r2SCAN+D3(BJ)-ATM run on rhombohedral ordered In0.6Ga0.4As0.8Sb0.2 (R3m, #160), (0001) plane strained biaxially by -1% finished: ΔE vs. the undeformed cell = 2.126 meV/atom, direction-averaged in-plane stress σip (positive for tension) = -1.273 GPa
GGA-PBEsol run on hexagonal CrN (P-62m, #189) finished: atomic volume = 8.6 Å3/atom [lab value: CrN (Fm-3m): volume 8.92 Å³/atom (diffraction)]
LDA (VWN)+SOC run on trigonal Lu3Zr2N4 (P-3m1, #164) finished: density of states within about 0.2 eV of the Fermi energy = 0.388 states/eV per atom
GGA-PBEsol run on orthorhombic CsPbBr3 (Cmcm, #63), (010) plane strained biaxially by +1.2% (remark: without LO-TO splitting) finished: maximum zone-center phonon frequency (no LO-TO splitting) = 141 1/cm
r²SCAN run on trigonal Sr2CoZnO2Se2 (P3m1, #156), -1% uniaxial strain parallel to [11-20] (remark: not the ground state) finished: frequency of the lowest Γ-point optical mode (negative values denote imaginary frequencies) = 57.43 1/cm
GGA-PBEsol run on tetragonal Au3SnBi2 (I4/mmm, #139) finished: frequency of the lowest Γ-point optical mode (negative values denote imaginary frequencies) = 17.03 1/cm
evGW0@PBEsol run on trigonal ordered ZnSe0.5Te0.5 (P3m1, #156) finished: calculated E_gap = 1.54 eV [lab value: ZnSe0.5Te0.5 (alloy, F-43m): band gap 2.12 eV]
DFT-LDA run on Ca2AgCd (Fm-3m), on the lattice of Ca2AgIn finished: calculated E_gap = 0.00 eV
PET-OMat-S (machine-learned potential) run on Nb3W2 (I4/mmm) finished: formation enthalpy = -0.01 eV atom⁻¹
GGA-PBEsol run on hexagonal Sc3Os3Ge2Si (P-62m, #189) finished: atomic volume = 15.4 Å3/atom
r²SCAN run on orthorhombic Al3NP2 (Imm2, #44), at 5 GPa finished: atomic volume = 15.8 Å3/atom
mBEEF run on InGaAl2N4 (I-42m), +2.4% biaxial strain in the (001) plane, other dimensions held finished: calculated minimum direct band gap = 2.163 eV
PET-OMat-S (machine-learned potential) run on orthorhombic CuPd2Al4 (Cmmm, #65) finished: bulk modulus = 119 GPa
SOGGA11 run on monoclinic ordered Cs1.5K0.5AgP (Pm, #6) (remark: doubtful: it includes the strain energy of another functional's geometry) finished: formation enthalpy = -0.03 eV atom⁻¹
DFT-LDA run on tetragonal Cs2SeCl4Br2 (I4/mmm, #139) finished: CBM effective mass = 0.54 mₑ
PET-MAD-S 1.6 (machine-learned potential) run on Ag7In (Fm-3m) finished: frequency of the lowest Γ-point optical mode (negative values denote imaginary frequencies) = 65.39 1/cm